Within DFT-PBEsol, RuCo2NiSi8 [R3m] (at 5 GPa) is found to have a volume per atom of 12.8 Å^3/atom.
Within DFT-PBE, tetragonal Pb2SnTiO6 [P4/mmm] is found to have a volume per atom of 13.5 Å^3/atom.
cubic barium yttrium tantalate [Fm-3m] was studied in GW (G0W0 from PBEsol), where its calculated minimum vertical band gap equals 4.902 eV. Experiment gives it a band gap of 4.6 eV (powder, diffuse reflectance).
trigonal CdHgTe2 [P3m1] (P3m1 order with 12% unlike pairs) was studied in PET-MAD-S 1.6 (machine-learned potential), where its total energy minus that of the P3m1 configuration in which 38% of pairs are unlike equals -0.844 meV per atom.
monoclinic HfSn2GeO8 [Pm] was studied in DFT-PBEsol (remark: without LO-TO splitting), where its highest phonon wavenumber at q = 0 (without LO–TO splitting) equals 780 cm⁻¹.
rhombohedral bismuth manganite [R3m] (-1% biaxial strain in the (11-20) plane) was studied in PET-OMat-S (machine-learned potential), where its E_strained − E_unstrained equals 1.405 meV per atom and its half-trace of the in-plane stress tensor (compression negative) equals -1.688 GPa.
delta′-NbN [P63/mmc] was studied in SCAN, where its electronic density of states near the Fermi level (within about 0.2 eV) equals 0.184 states/eV per atom.
Within BLYP, monoclinic VNb2TaO8 [P2/m] (+2% uniaxial strain along [100], other dimensions held) (remark: doubtful) is found to have an electronic density of states near the Fermi level (within about 0.4 eV) of 0.428 states/eV per atom, a degree of spin polarisation around EF of 33.11 % and a largest local magnetic moment (spin contribution) of 1.895 μB.
Within DFT-PBEsol, rhombohedral TaNb2N3 [R32] (-1% biaxial strain in the (0001) plane) (remark: without LO-TO splitting) is found to have a highest phonon wavenumber at q = 0 (without LO–TO splitting) of 591 cm⁻¹.
cubic Zr6NiZn [Pm-3] (+1.6% uniaxial strain along [111]) was studied in PET-MAD-S 1.6 (machine-learned potential), where its volume per atom equals 20.3 Å^3/atom.
Within PBE+D3, Sn2GeSb [Cm] is found to have a volume per atom of 26.4 Å^3/atom.
Within PET-MAD-S 1.6 (machine-learned potential), Mg2Cu [P6222] (+2% uniaxial strain along [1-100]) is found to have an E_strained − E_unstrained of 1.818 meV per atom and a uniaxial normal stress (compression negative) of 1.636 GPa.
cubic Ba2ZrTiO6 [Fm-3m] was studied in HSEsol, where its calculated minimum vertical band gap equals 3.859 eV.
Within DFT-PBE, cubic Ta6SnGe [Pm-3] (+1.5% biaxial strain in the (001) plane) is found to have an electronic density of states near the Fermi level (within about 0.2 eV) of 1.084 states/eV per atom, an E_strained − E_unstrained of 7.312 meV per atom and a half-trace of the in-plane stress tensor (compression negative) of 4.708 GPa.
orthorhombic TaNb3As2Sb2 [Pmm2] was studied in DFT (LDA), where its volume per atom equals 18.8 Å^3/atom.
Within PBEsol0, titanium dioxide-B is found to have a calculated electronic band gap of 4.99 eV. When TiO2 (C2/m) is measured, the band gap is 3.0 eV (TiO2 (B), n-type).